Computed values

Crystal	Symmetry	Method	V/N [Å³ per atom]	experimental value
hexagonal lanthanum germanide (La5Ge3)	P63/mcm	PBEsol	29	-
hexagonal platinum boride (Pt2B)	P63/mmc	revPBE	13	-
orthorhombic Ba3Ho2P4S16	Pbcn	PBEsol	24	volume 24.58 Å³/atom (293 K, diffraction)
B11 TiAu	P4/nmm	MS2	17	TiAu (Pm-3m): volume 17.23 Å³/atom (diffraction)